When Au4Cu5Ta (C2/m, #12) is calculated with EAM (force field), the volume is 14.4 Å³ per atom. We ran vdW-DF-cx on CMoSi2TaY2 (Cm, #8) and found that its calculated band gap is 0.00 eV. When Ca2IrO4 (I4/mmm, #139) is calculated with RPA@r2SCAN, the formation energy is -2.06 eV per atom. When YMn2C2 (I4/mmm) (spins ferromagnetic) is calculated with PBEsol, the volume is 11.4 Å³ per atom. We ran HSE06+D3 on SbNS2F6 (C2/m) (at 1 GPa) (remark: doubtful: two programs disagree under rev-vdW-DF2) and found that its lattice constant b is 6.537 Å, its shortest distance from N to its first shell of neighbours is 1.472 Å, its longest distance from N to its first shell of neighbours is 1.472 Å and its change in volume is -6.720 %. In the lab, SbNS2F6 (C2/m) shows a = 9.74, b = 6.644, c = 5.334 Å (single crystal, 183.2 K, single-crystal X-ray diffraction, on the paper's own axes). When Al5As2Bi2N (R3m, #160) is calculated with HSE06, the density of states within about 0.2 eV of the Fermi level is 0.120 states/eV per atom. When Na2ScSbS4 (P2/m) is calculated with rMS-RPBEl (remark: doubtful), the hole mass (harmonic mean over directions) is 0.461 m_e. We ran PBEsol on CoHf4Ru3 (Pmmm, #47) and found that its formation energy is -0.67 eV per atom. We ran PBEsol on Cu7Nb (Fm-3m, #225) and found that its lattice constant a is 7.352 Å, its density is 8.989 g/cm³, its mean distance to the nearest neighbour is 2.599 Å, its shortest distance from Cu to its first shell of neighbours is 2.599 Å and its longest distance from Cu to its first shell of neighbours is 2.599 Å. When beta-Cu3Ti is calculated with r²SCAN, the volume is 12.6 Å³ per atom. We ran PBEsol on CsRb3Pd2H8 (P-4) (at 1 GPa) and found that its calculated smallest direct gap is 3.032 eV. When GePtSiTi2 (I4/m, #87) is calculated with r²SCAN, the volume is 15.2 Å³ per atom.